Task: estimate the DFT (PBE) result for the MgZn2S3 (010) surface (Cm) (17.2 Å film) (remark: doubtful: it includes the strain energy of another functional's geometry).
Answer: surface energy per unit area 0.48 J/m2

Task: estimate the DFT (PBE) result for the Mg3Lu (111) surface (Pm-3m) (7.8 Å film) (remark: doubtful: it includes the strain energy of another functional's geometry).
Answer: surface energy per unit area 0.86 J/m2

Q: What does r²SCAN+D3(BJ) give for the Al_As defect in lautite (CuAsS) (1 in 8)?
A: The D(E) averaged from about 0.4 eV below to about 0.4 eV above E_F is 0.141 states/eV per atom.

Task: estimate the RPBE result for the (010) surface of Si2CGe (Cm) (8.5 Å film).
Answer: IP 4.73 eV

Q: What does PBE0@PBE give for the InP (110) surface (12.6 Å film)?
A: The calculated E_gap is 2.21 eV.
Measurements on bulk InP (F-43m) find a band gap of 1.42 eV.

Q: What does HSE06@PBE give for the ordered MgS0.5Se0.5 (11-20) surface (R3m) (4.1 Å film)?
A: The calculated E_gap is 4.16 eV.

Q: What does r²SCAN+SOC give for alpha-MoB2 (P6/mmm) (remark: doubtful: it includes the strain energy of another functional's geometry)?
A: The enthalpy of formation is -0.27 eV atom⁻¹.
When it is measured, the formation enthalpy is -96.3 kJ/mol (hexagonal, 298 K).

Task: estimate the r2SCAN meta-GGA result for the (100) surface of YCu2 (Imma) (6.4 Å film).
Answer: D(E) averaged from about 0.2 eV below to about 0.2 eV above E_F 0.716 states/eV per atom

Q: What does DFT (PBE) give for a nanosheet of InGaSeTe (remark: doubtful)?
A: The conduction band minimum below the vacuum level is 4.21 eV.

Task: estimate the DFT (PBE) result for AlGa3Sb2Bi2 (C2).
Answer: enthalpy of formation -0.06 eV atom⁻¹

Task: estimate the r2SCAN meta-GGA result for the Ga_Sn defect in kesterite Cu2NiSnSe4 (1 in 4).
Answer: ΔE_sub -0.63 eV

Task: estimate the PBE0@PBE result for the Sn_Zn defect (site 2 of 3) in ordered Mg0.5Zn0.5O (Cm) (1 in 6).
Answer: calculated largest energy gap near the Fermi level 2.512 eV and calculated energy gap between occupied and unoccupied states 2.512 eV
Measurements on Mg0.5Zn0.5O (alloy, P63mc) find a band gap of 4.5 eV (film).

Q: What does PBE+D3(BJ) give for a nanosheet of InTe (R3m) (1 layer)?
A: The IP is 5.47 eV.

Task: estimate the rev-vdW-DF2 result for the orthorhombic PtSi (100) surface (Pnma) (5.6 Å film).
Answer: D(E) averaged from about 0.2 eV below to about 0.2 eV above E_F 0.601 states/eV per atom

Task: estimate the r2SCAN meta-GGA result for the C_N defect (site 2 of 3) in TaNb3PN3 (Pm) (1 in 12).
Answer: cell parameter a 5.315 Å, b lattice parameter 3.050 Å, unit cell dimension c 5.996 Å, average bond length at the dopant site (6 nearest neighbors) 2.319 Å and relative change in volume per atom 0.331 %

Q: What does PBE+U give for the brookite TiO2 (010) surface (9.2 Å film)?
A: The conduction band minimum below the vacuum level is 4.73 eV.
Experiment gives TiO2 (rutile, P42/mnm) an electron affinity of 4 eV.

Task: estimate the PET-OMAD-S+D3(BJ) (machine-learned potential) result for Mg4Sn3SiN8 (P3m1).
Answer: isotropic shear modulus μ (Hill approximation) 52.44 GPa, Hill-averaged Young's modulus 139.2 GPa, stiffness matrix element C11 226.7 GPa, stiffness matrix element C12 111.4 GPa, stiffness matrix element C13 84.59 GPa and stiffness matrix element C33 200.9 GPa

Q: What does PET-OMat-S (machine-learned potential) give for the NiAl (10-10) surface (R-3m) (6.2 Å film)?
A: The surface energy per unit area is 1.34 J/m2.

Q: What does PET-MAD-S 1.6 (machine-learned potential) give for In2Ga2Sb3P (R3m)?
A: The bulk elastic modulus is 47 GPa.

Q: What does MACE-MPA-0 (machine-learned potential) give for the neutral V_Te defect in PdTe2 (P-3m1) (27-atom cell, Te-rich)?
A: The ΔE_f is 1.11 eV.

Q: What does HSE06@PBE give for a nanosheet of HfSSe (P3m1) (1 layer)?
A: The calculated smallest direct gap is 2.594 eV.

Q: What does DFT (PBE) give for the ordered Ba0.5Sr0.5F2 (100) surface (Pmn2_1) (6.0 Å film)?
A: The average nearest-neighbour interatomic distance is 2.437 Å, the film thickness measured between the outermost atomic centers is 5.871 Å and the shortest interatomic contact is 2.344 Å.

Task: estimate the r2SCAN meta-GGA result for the ScPdZn (100) surface (Cmcm) (4.3 Å film).
Answer: D(E) averaged from about 0.2 eV below to about 0.2 eV above E_F 0.739 states/eV per atom

Q: What does r²SCAN+rVV10 give for a sheet of Ti2Sn2MoSe10 (C2) (2 layers) (remark: doubtful: the cells may differ in a second way, such as a distortion that only some of them made, so their differences needn't come from the stated change)?
A: The energy of cleavage is 0.28 J/m2.

Task: estimate the r²SCAN+D3(BJ) result for a neutral S-on-Mo antisite (next to 6 Se) in MoSeS (P-3m1) (36-atom cell).
Answer: average nearest-neighbor outward relaxation at the defect site 0.117 Å and largest displacement of a host atom 0.214 Å

Q: What does DFT (PBE) give for the ZnSe (110) surface (6.0 Å film)?
A: The IP is 5.64 eV.
When it is measured, the ionisation energy is 6.82 eV ((110) face).

Task: estimate the HSE06@PBE result for the (100) surface of Ga4AlP5 (Imm2) (5.8 Å film).
Answer: calculated smallest direct gap 1.424 eV

Q: What does DFT-LDA give for a nanosheet of WNbS4?
A: The cell parameter a is 3.208 Å, the b lattice parameter is 5.566 Å, the average nearest-neighbour interatomic distance is 2.395 Å, the thickness between the outermost atoms is 3.111 Å and the mean nearest-neighbour (NN) distance of niobium for a coordination number of 6 is 2.428 Å.

Q: What does DFT (PBE) give for the NiO (001) surface (Fm-3m) (6.3 Å film) (remark: not the ground state; doubtful)?
A: The net magnetization is 0.77 Bohr magnetons per atom.

Task: estimate the DFT-LDA result for the Au_Ru defect in Ru (2.78% Au).
Answer: D(E) averaged from about 0.4 eV below to about 0.4 eV above E_F 0.795 states/eV per atom

Q: What does PET-OMat-S+D3(BJ) (machine-learned potential) give for the (0001) surface of Sc2O3 (P-3m1) (11.1 Å film)?
A: The surface energy per unit area is 0.83 J/m2.

Task: estimate the DFT (PBE) result for the Fe_Zn defect (site 2 of 3) in ordered Cd0.5Zn0.5O (P3m1) (1 in 9) (remark: doubtful: the moment doesn't fit the electron count, so bands are partly filled on this k-mesh).
Answer: calculated energy gap between occupied and unoccupied states 0.000 eV